GGA-PBEsol run on ScTi₂Sn (Cmcm) finished: volume = 19.9 Å³/atom
HSE run on CaZn7O8 (Cm) finished: volume = 12.5 Å³/atom
r2SCAN+rVV10 run on SrCu2O4 (I41/a) finished: volume = 11.8 Å³/atom
HSEsol run on InAl₃₁Ge₁₆Te₁₆ (P2) finished: volume = 26.4 Å³/atom
r²SCAN run on Y₂ZnSi₃ (Imm2) finished: volume = 19.1 Å³/atom
r²SCAN run on LuPaTc₂ (Fm3̄m) finished: volume = 19.3 Å³/atom
r²SCAN run on LaCoN₃ (P2₁/m) finished: volume = 13.1 Å³/atom
HSE06+D3 run on SiSe (Pnma) finished: volume = 21.4 Å³/atom
r2SCAN+rVV10 run on Rb₄ZrTe₄ (P4₂/nmc) finished: volume = 45.5 Å³/atom
r2SCANh run on Ag₈AlRh₇S₁₆ (C2/m) finished: volume = 19.2 Å³/atom
DFT-LDA run on VMo₅ (Cmmm) finished: volume = 14.6 Å³/atom
r²SCAN run on PdCu₇ (Cmmm) finished: volume = 11.9 Å³/atom
r²SCAN run on pyrochlore Sn₂Ta₂O₇ finished: volume = 13.7 Å³/atom; vs experimental value: volume 13.08 Å³/atom (diffraction)
r²SCAN run on Ca3YPt4 (I4/mmm) finished: volume = 20.9 Å³/atom
PBE0 run on Li2ZnF4 (P4122) finished: volume = 10.4 Å³/atom
r²SCAN run on Y2CdGe2 (P4/mbm) finished: volume = 22.4 Å³/atom